Computed values

formula & symmetry & system & method & remark & result & expt. \\
\hline
MoRu$_{2}$ & Fd-3m & - & DFT-r2SCAN & - & average DOS within approximately ±0.2 eV of the Fermi level 1.317 states/eV per atom & - \\
Ce2GaSb4As & I4mm & -3.6% biaxial strain in the (001) plane & DFT-r2SCAN & - & volume 24.2 Å³ per atom & - \\
ordered Mg$_{0.375}$Zn$_{0.625}$O & C2 & - & vdW-DF2 & - & volume 13.5 Å³ per atom & - \\
VHfSi$_{2}$ & P2$_{1}$/m & - & DFT-PBEsol & - & average DOS within approximately ±0.2 eV of the Fermi level 0.595 states/eV per atom & - \\
Cu$_{2}$In$_{2}$S$_{3}$Se & C2 & - & DFT-PBEsol & doubtful & crystallographic density D$_{x}$ 5.114 g/cm^3 & - \\
titanium carbide & P6$_{3}$/mmc & - & DFT (LDA) & - & volume 11.5 Å³ per atom & TiC (Fm-3m): volume = 10.13 Å³/atom (diffraction) \\
zirconium carbide & Fm-3m & using the TaC cell parameters & DFT-PBE & - & speed of sound (longitudinal, polycrystalline) 9.475 km s⁻¹; aggregate shear-wave velocity V$_{S}$ 5.423 km s⁻¹; Θ$_{D}$ (elastic) 801.0 K & unstrained ZrC (NaCl type, Fm-3m): Debye temperature = 649 K (calorimetric) \\
SrZnTe2 & P3m1 & at 0.5 GPa & GLLB-SC & - & conduction-band effective mass 0.13 m₀ & - \\
IrPt$_{2}$NiSi$_{4}$ & Pm & ε$_{biax}$ = -1.5% in the (100) plane & DFT-PBEsol & - & average DOS within approximately ±0.2 eV of the Fermi level 0.243 states/eV per atom; strain-induced change in total energy 6.723 meV atom⁻¹; mean in-plane stress (negative in compression) -4.970 GPa & - \\
CsAlHf$_{2}$S$_{5}$O & Amm2 & - & HSE06@PBE & - & theoretical VBM–CBM gap 2.00 eV & - \\
ZnCdSi2O6 & Cm & - & HSE06@PBE & - & theoretical lowest direct bandgap 3.144 eV & - \\
BaCaHf$_{2}$O$_{6}$ & P4/mmm & - & DFT-r2SCAN & - & conduction-band effective mass 0.49 m₀ & - \\
Pt3Zn5 & Pmm2 & +1.5% biaxial strain in the (001) plane, other dimensions held & DFT-PBE & - & average DOS within approximately ±0.2 eV of the Fermi level 0.343 states/eV per atom; strain-induced change in total energy 5.754 meV atom⁻¹; mean in-plane stress (negative in compression) 4.242 GPa & - \\
Cu$_{3}$TaAs$_{2}$I$_{2}$ & Cc & - & DFT-PBEsol & - & hole eff. mass (directional harmonic avg.) 0.558 m₀; relative energy E$_{rel}$ (reference: Cmm2 ordering) 4.460 meV atom⁻¹ & - \\
GdLuO3 & P3m1 & on the lattice of GdScO3 & DFT-PBEsol & - & theoretical VBM–CBM gap 3.40 eV & - \\
chromium ditelluride & - & sheet & DFT-PBE & - & WF 5.20 eV & - \\
ordered In$_{0.25}$Ga$_{0.75}$As & Cm & - & DFT-PBE & - & volume 25.3 Å³ per atom & - \\
ZnFeO$_{2}$ & P4/mmm & - & PET-OMat-S (machine-learned potential) & - & lowest zone-centre optic mode frequency (negative when imaginary) -300.6 cm^-1 & - \\
PZT 50/50 & Pmm2 & - & DFT-PBE & - & volume 14.3 Å³ per atom & - \\
GaSe & - & sheet & PBE+D3(BJ) & - & valence band maximum below the vacuum level 5.84 eV & - \\
germanium disulfide & I-42d & uniaxial strain ∥ [110]: +3%, transverse dimensions constant & DFT-PBE & - & strain-induced change in total energy 1.625 meV atom⁻¹; axial stress under uniaxial loading (tensile positive) 0.805 GPa & - \\
InLi$_{3}$O$_{2}$ & R-3m & - & DFT-PBE & - & crystallographic density D$_{x}$ 2.951 g/cm^3; average nearest-neighbor distance ⟨d$_{NN}$⟩ 1.928 Å; cell parameter a 6.108 Å; cell parameter along the c axis 8.758 Å; average Li-site bond length (2 nearest neighbors) 1.821 Å & - \\
cubic lead zirconate & - & - & AM05 & - & volume 14.2 Å³ per atom & PbZrO3 (Pbam): volume = 14.27 Å³/atom (100 K, diffraction) \\
Cs2MoZnF6 & Fm-3m & - & MACE-MPA-0 (machine-learned potential) & - & lowest zone-centre optic mode frequency (negative when imaginary) -68.41 cm^-1 & - \\
zirconia & Pnma & - & DFT-PBEsol & - & Hill-averaged shear modulus G$_{H}$ 23.90 GPa; polycrystalline Young's modulus (Hill) 67.17 GPa; Poisson's ratio (Voigt–Reuss–Hill average) 0.405; speed of sound (longitudinal, polycrystalline) 6.784 km s⁻¹; aggregate shear-wave velocity V$_{S}$ 2.711 km s⁻¹; Θ$_{D}$ (elastic) 331.5 K & ZrO2 (monoclinic, P21/c): shear modulus = 96 GPa (polycrystal, 298 K); ZrO2 (phase not stated): Young's modulus = 190 GPa (298 K), Poisson's ratio = 0.31 (engineering ceramic), longitudinal speed of sound = 7020 m/s, or 7.02 km/s (ceramic, sample density 5.70 g/cm3), transverse speed of sound = 3660 m/s, or 3.66 km/s (ceramic, sample density 5.70 g/cm3) \\
Gd$_{2}$TiN$_{3}$ & Immm & ε$_{biax}$ = +2% in the (100) plane & DFT-PBEsol & - & volume 13.2 Å³ per atom & - \\
CaSrGe$_{2}$O$_{6}$ & P4/mmm & - & PBE+D3(BJ) & - & C$_{44}$ 135.0 GPa & - \\
ordered Ge$_{0.8}$Sn$_{0.2}$Se & R-3m & - & MACE-MPA-0 (machine-learned potential) & without LO-TO splitting & top zone-centre optical mode 184 cm^-1 & - \\
ZrMoCN & P3m1 & - & SevenNet-l3i5 (machine-learned potential) & - & B$_{0}$ 288 GPa & - \\
NiSn$_{4}$ & Ccce & - & DFT-PBEsol & - & average DOS within approximately ±0.2 eV of the Fermi level 0.373 states/eV per atom & - \\
MgSiAs$_{2}$O$_{8}$ & Amm2 & using the MgSiP$_{2}$O$_{8}$ cell parameters & DFT-r2SCAN & - & average nearest-neighbor distance ⟨d$_{NN}$⟩ 1.694 Å; average As-site bond length (4 nearest neighbors) 1.679 Å & - \\
L12 ScPt3 & Pm-3m & - & MACE-MPA-0 (machine-learned potential) & - & E$_{form}$ -1.06 eV atom⁻¹ & formation enthalpy = -380 kJ/mol \\